* AlInSb₂ in P4̄m2: strained cells' stresses (r2SCAN) input longitudinal modulus for the AMSET calculation 85 GPa
* CuYS₂ in P6₃/mmc, (0001) facet: r2SCAN meta-GGA surface energy 0.19 J/m^2
* monoclinic HfO2 in P21/c: DD-r2SCANH with spin-orbit coupling smallest vertical gap relative to the band gap E_g, both from DD-r2SCANH 0.07 eV
* Al₅CuPdBa in P4mm: r2SCAN, with independent particles optical constant k of the film at 193 nm 1.73, film n at 193 nm 0.90, thickness for OD 3 at 193 nm 66 nm
* Zn₂MoHf₃ in P3̄m1, (011̄1) facet: r2SCAN meta-GGA surface energy 2.21 J/m^2
* 8H-SiC: r2SCAN+rVV10 with independent particles and HSE06's gap, at long wavelengths Δn(ω→0) in the IPA 0.028, long-wavelength refractive index (IPA) 2.50 [measured: SiC (8-layer polytype, P63mc): size of the birefringence = 0.0377 (doped, at 584 nm, interference fringes in a prism); SiC (phase not stated): refractive index = 2.68]
* Cu₃BaAs₂ in C2/m: r2SCAN meta-GGA magnetic moment per atom 0.00 μ_B/atom
* CoGa2O4 in Fd-3m: HSE06, on the structure from r2SCAN+U, of the electrons alone, at long wavelengths birefringence Δn 0.000, index of refraction (n) 1.949 [measured: refractive index = 2.212 (spinel, single crystal, at 300 nm, ellipsometry)]
* CdNi2TeO6 in R3: r2SCAN+U, with HSE06's ε∞ ω_max(Γ) with LO–TO splitting 699 cm⁻¹
* Lu₂C in R3̄m: r2SCAN meta-GGA electron mean free path–resistivity product λρ_0 27.3 10⁻¹⁶ Ω m², (ρλ)_min (best transport axis) 20.2 10⁻¹⁶ Ω m², ρλ along the worst axis 93.6 10⁻¹⁶ Ω m², current spin polarization P (majority minus minority) -24 %
* cryolite-type CuNa₃F₆: r2SCAN+U density 3.43 g/cc, signed distance to the hull of all other phases (positive above) -63 meV/atom
* IrBi₂O₆ in P4₂/mnm: r2SCAN, from the optical spectrum ħω_p (Drude) 1.54 eV
* InZn₂AgTe₄ in I4̄2m: r2SCAN meta-GGA electronic contribution to the dielectric constant 8.69
* C14 VBe2 in P63/mmc: r2SCAN meta-GGA E_form -0.25 eV atom⁻¹
* Th2AsTe in R-3m: isotropic Eliashberg theory in PBEsol superconducting T_c within the isotropic approximation to Eliashberg theory 0.0 K
* GaSc₂Te in Cmcm: Boltzmann equation in the hybrid HSE06 relative weight of the Wigner coherence term in κ_lat at room temperature (BTE with the HSE06 hybrid functional) 1.83 %, HSE06 average phonon linewidth-to-frequency ratio at room temperature 1.0 %